Crystal; Space group; System; Theory; Volume [Å^3/atom]; measured
orthorhombic BaClBr; No. 62; -; MS0; 35; -
trigonal ordered PtS0.6SeTe0.4; No. 156; -; optB88-vdW; 22; -
trigonal GaAlBP3; No. 156; ε_biax = -0.75% in the (0001) plane; GGA-PBEsol; 17; -
A15 V3Au; No. 223; ε_biax = -0.8% in the (110) plane; GGA-PBEsol; 14; unstrained V3Au (Pm-3m): volume 15.57 Å³/atom (diffraction)
triclinic ordered Sn0.5Ge0.5Te1.25Se0.75; No. 1; -; PET-MAD-S 1.6 (machine-learned potential); 34; -
TiIrRh2; P4/mmm; -; PET-MAD-S 1.6 (machine-learned potential); 14; -
trigonal VSiGe; No. 153; -; GGA-PBEsol; 13; -
trigonal ordered Rb0.5K0.5ZnP; No. 164; -; GGA-PBEsol; 25; -
tetragonal GaAsS4; No. 82; 3 GPa; MACE-MPA-0 (machine-learned potential); 22; -
trigonal TlMgBiBr6; No. 149; -; PET-OMat-S (machine-learned potential); 37; -
rhombohedral NiPt2Ag3Bi6; No. 148; -; r²SCAN; 24; -
monoclinic Cu10InSn; No. 12; -; r²SCAN; 13; -
tetragonal BeSiSb2; No. 122; -; MS-B86bl; 25; -
monoclinic La2AlSbTe6; No. 8; -; DFT-LDA; 34; -
tetragonal GaAl2P2As; No. 119; -; PBEsol+D3; 21; -
trigonal Pb5SnTe6; No. 164; -; r²SCAN; 34; -